First-principles data

Task: estimate the DFT (PBEsol) result for Pt3Al (space group P4/mbm).
Answer: cell parameter a 5.452 angstrom, unit cell dimension c 7.831 angstrom, density 17.47 g/cm^3, mean NN distance 2.608 angstrom and d_min(Pt–any atom) 2.547 angstrom
Measurements on Pt3Al (P4/mbm) find a = 5.465, c = 7.804 Å (GaPt3 type, powder XRD with LaB6 standard). Measurements on Pt3Al (phase not stated) find a density of 17.453 g/cm³ (X-ray).

Q: What does DFT (r2SCAN) give for La₃Ti₂AlO₉ (lanthanum titanium aluminum oxide) (space group P4/mmm)?
A: The cell parameter a is 3.888 angstrom, the unit cell dimension c is 11.67 angstrom, the density is 6.434 g/cm^3, the mean NN distance is 2.080 angstrom, the smallest first-neighbour distance of oxygen is 1.845 angstrom and the first-shell O bond distance (max.) is 2.027 angstrom.

Q: What does DFT (PBEsol) give for theta-tantalum(III) nitride (space group P6̄m2) ((0001) plane strained biaxially by -2%)?
A: The cell parameter a is 2.865 angstrom, the unit cell dimension c is 2.894 angstrom, the density is 15.74 g/cm^3, the mean NN distance is 2.198 angstrom, the smallest first-neighbour distance of nitrogen is 2.198 angstrom and the first-shell N bond distance (max.) is 2.198 angstrom.
Experiment gives unstrained TaN (B_h, P-6m2) a = 2.936, c = 2.885 Å. Experiment gives unstrained TaN (hexagonal, P-62m) a density of 14.36 g/cm³ (theoretical density).

Task: estimate the DFT (r2SCAN) result for AuCu₃Sn₄ intermetallic (space group Pmma) ((001) plane strained biaxially by +2%).
Answer: cell parameter a 5.339 angstrom, cell length b 4.259 angstrom, unit cell dimension c 14.26 angstrom, density 8.835 g/cm^3, mean NN distance 2.686 angstrom and smallest first-neighbour distance of gold 2.670 angstrom

Task: estimate the DFT (PBE) result for AgBaNaSe₄Sn (space group C2).
Answer: cell parameter a 10.63 angstrom, cell length b 8.458 angstrom, unit cell dimension c 7.518 angstrom, density 4.874 g/cm^3, mean NN distance 2.738 angstrom and conventional unit cell angle β 134.9 °

Q: What does DFT (PBE) give for wurtzite InP (space group P63mc) (at 0.5 GPa)?
A: The cell parameter a is 4.195 angstrom, the unit cell dimension c is 6.883 angstrom, the density is 4.616 g/cm^3, the mean NN distance is 2.571 angstrom, the smallest first-neighbour distance of indium is 2.571 angstrom and the first-shell In bond distance (max.) is 2.579 angstrom.
Experiment gives InP (P63mc) a = 4.142, c = 6.801 Å (nanostructure, X-ray diffraction). Experiment gives InP (cubic -43m, F-43m) at ambient pressure a density of 4787 kg/m³.

Q: What does DFT (PBE) give for Ni2GaGe4 (space group P4/mbm)?
A: The cell parameter a is 8.954 angstrom and the unit cell dimension c is 2.757 angstrom.

Q: What does DFT (LDA) give for ordered Ga₀.₅Al₀.₅Sb (space group P3m1) (ε_[11̄00] = +1%, uniaxial)?
A: The cell parameter a is 4.324 angstrom, the unit cell dimension c is 7.072 angstrom, the density is 4.967 g/cm^3, the mean NN distance is 2.637 angstrom, the smallest first-neighbour distance of aluminum is 2.642 angstrom and the first-shell Al bond distance (max.) is 2.666 angstrom.

Task: estimate the DFT (PBE) result for TiO2 (space group Pnma) (+1.5% biaxial strain in the (001) plane).
Answer: cell parameter a 6.067 angstrom, cell length b 3.828 angstrom, unit cell dimension c 8.852 angstrom, density 2.580 g/cm^3, mean NN distance 1.867 angstrom and smallest first-neighbour distance of titanium 1.817 angstrom
In experiments on unstrained TiO2 (α), the density is 4.14 g/cm³.

Task: estimate the DFT (PBE) result for In₂AlP₃ (indium aluminum phosphide) (space group P3m1) (ε_[0001] = -1.6%, uniaxial).
Answer: cell parameter a 4.114 angstrom, unit cell dimension c 9.896 angstrom, density 4.001 g/cm^3, mean NN distance 2.464 angstrom, smallest first-neighbour distance of indium 2.534 angstrom and first-shell In bond distance (max.) 2.563 angstrom

Task: estimate the DFT (LDA) result for PbTiO₄ (lead titanium oxide) (space group Cmmm).
Answer: cell parameter a 6.739 angstrom, cell length b 6.762 angstrom, unit cell dimension c 3.130 angstrom, density 7.428 g/cm^3, mean NN distance 1.980 angstrom and smallest first-neighbour distance of titanium 1.934 angstrom

Task: estimate the DFT (PBEsol) result for BAl2N3 (space group P3m1).
Answer: cell parameter a 2.940 angstrom, unit cell dimension c 7.202 angstrom, density 3.291 g/cm^3, mean NN distance 1.722 angstrom, smallest first-neighbour distance of nitrogen 1.520 angstrom and first-shell N bond distance (max.) 1.885 angstrom

Q: What does DFT (PBE) give for RbLuSe₂ (rubidium lutetium selenide) (space group R3̄m)?
A: The cell parameter a is 4.165 angstrom, the unit cell dimension c is 23.93 angstrom, the density is 5.797 g/cm^3, the mean NN distance is 2.997 angstrom, the smallest first-neighbour distance of lutetium is 2.850 angstrom and the first-shell Lu bond distance (max.) is 2.850 angstrom.
In experiments on it, a = 4.129, c = 23.614 Å (153 K, X-ray diffraction).

Q: What does PBE+D3(BJ) give for B₃GaN₂P₂ (space group Cm) ((001) plane strained biaxially by +1%)?
A: The cell parameter a is 12.16 angstrom, the cell length b is 2.915 angstrom, the unit cell dimension c is 10.06 angstrom, the density is 3.584 g/cm^3, the mean NN distance is 1.679 angstrom and the smallest first-neighbour distance of boron is 1.408 angstrom.

Q: What does DFT (PBEsol) give for antimony arsenide (space group R3m)?
A: The cell parameter a is 4.057 angstrom, the unit cell dimension c is 10.57 angstrom, the density is 6.501 g/cm^3 and the mean NN distance is 2.737 angstrom.
As measured, SbAs (R3m) has a = 4.066, c = 10.889 Å (single crystal, 295 K, single-crystal X-ray diffraction). As measured, SbAs (allemontite, R-3m) has a density of 6.277 g/cm³ (X-ray cell).

Task: estimate the PBE+D3(BJ) result for NbReS₄ (niobium rhenium sulfide) (space group R3m) (at 1.5 GPa).
Answer: cell parameter a 3.238 angstrom, unit cell dimension c 33.48 angstrom, density 6.676 g/cm^3 and mean NN distance 2.419 angstrom

Task: estimate the DFT (PBEsol) result for CoAuSn₈ intermetallic (space group C222) (ε_[100] = -3%, uniaxial).
Answer: cell parameter a 6.215 angstrom, cell length b 11.44 angstrom, unit cell dimension c 6.433 angstrom, density 8.750 g/cm^3, mean NN distance 2.677 angstrom and smallest first-neighbour distance of tin 2.636 angstrom

Task: estimate the DFT (PBE) result for Co₃NiSi₈ (cobalt nickel silicide) (space group I4/mmm) ((001) plane strained biaxially by +2%).
Answer: cell parameter a 5.495 angstrom, unit cell dimension c 10.49 angstrom, density 4.823 g/cm^3, mean NN distance 2.337 angstrom, smallest first-neighbour distance of cobalt 2.334 angstrom and first-shell Co bond distance (max.) 2.339 angstrom

Q: What does DFT (LDA) give for CaHfCo5Ni5 (space group Cmm2)?
A: The cell parameter a is 4.715 angstrom, the cell length b is 8.109 angstrom, the unit cell dimension c is 7.662 angstrom, the density is 9.145 g/cm^3, the mean NN distance is 2.376 angstrom and the smallest first-neighbour distance of hafnium is 2.547 angstrom.

Task: estimate the DFT (PBEsol) result for lanthanum scandium oxide (space group P3m1).
Answer: cell parameter a 3.680 angstrom, unit cell dimension c 5.787 angstrom, density 5.674 g/cm^3 and mean NN distance 2.177 angstrom
In the lab, LaScO3 (perovskite, Pnma) shows a density of 5.786 g/cm³ (from unit-cell volume).

Task: estimate the DFT (PBE) result for La₃Mn₂Co₇Ga₆ intermetallic (space group Cmmm).
Answer: cell parameter a 9.157 angstrom, cell length b 16.04 angstrom and unit cell dimension c 3.933 angstrom

Q: What does DFT (PBE) give for VWSi₄ (vanadium tungsten silicide) (space group C2/m) ((001) plane strained biaxially by +2%)?
A: The cell parameter a is 8.628 angstrom, the cell length b is 3.259 angstrom, the unit cell dimension c is 6.294 angstrom, the density is 7.043 g/cm^3, the mean NN distance is 2.589 angstrom and the smallest first-neighbour distance of vanadium is 2.579 angstrom.

Q: What does DFT (PBEsol) give for Cr3AgN (space group P-4m2)?
A: The cell parameter a is 3.874 angstrom, the unit cell dimension c is 3.935 angstrom, the density is 7.815 g/cm^3 and the mean NN distance is 2.094 angstrom.

Task: estimate the DFT (LDA) result for an atomically thin sheet of Ga₂Se₂Te.
Answer: cell parameter a 3.718 angstrom, mean NN distance 2.564 angstrom and geometric thickness (center to center of the outermost atoms) 6.434 angstrom